Calculations on GdRuIn$_5$ (P4/mmm) with r²SCAN+rVV10 yield a volume of 23 Å³ per atom. With r²SCAN+rVV10, we obtain for Sc4SeS4 (Cm) a volume of 20 Å³ per atom. With r²SCAN+rVV10, we obtain for C$_4$H$_4$I$_2$ (P$\bar{1}$) a volume of 16 Å³ per atom. Experimentally, C4H4I2 (P-1) has a volume of 16.56 Å³/atom (90 K, diffraction). Calculations on Nb$_3$Be$_2$B$_2$ (Immm) with r²SCAN yield a volume of 11 Å³ per atom. Calculations on CaPd3Ga2 (P6/mmm) with r²SCAN yield a volume of 18 Å³ per atom. Calculations on Ag$_2$CdSnSeS$_3$ (Cm) with HSE yield a volume of 26 Å³ per atom. Calculations on pyrophanite (MnTiO3) (R-3) with r²SCAN0 yield a volume of 11 Å³ per atom. In the lab, it shows a volume of 10.89 Å³/atom (diffraction). With r²SCAN, we obtain for Na₄CuTeO₆ (C2/c, #15) a volume of 12 Å³ per atom. Calculations on ScCrO3 (R3c) with r²SCAN yield a volume of 11 Å³ per atom. Calculations on ZrIrSn (P$\bar{6}$2m) with r²SCAN yield a volume of 19 Å³ per atom. Experiment gives ZrIrSn (P-62m) a volume of 18.88 Å³/atom (diffraction). Calculations on Na2ZnTe2 (Ibam) with r²SCAN yield a volume of 29 Å³ per atom. With r²SCAN, we obtain for Ca2AgGe2 (C2/m) a volume of 23 Å³ per atom.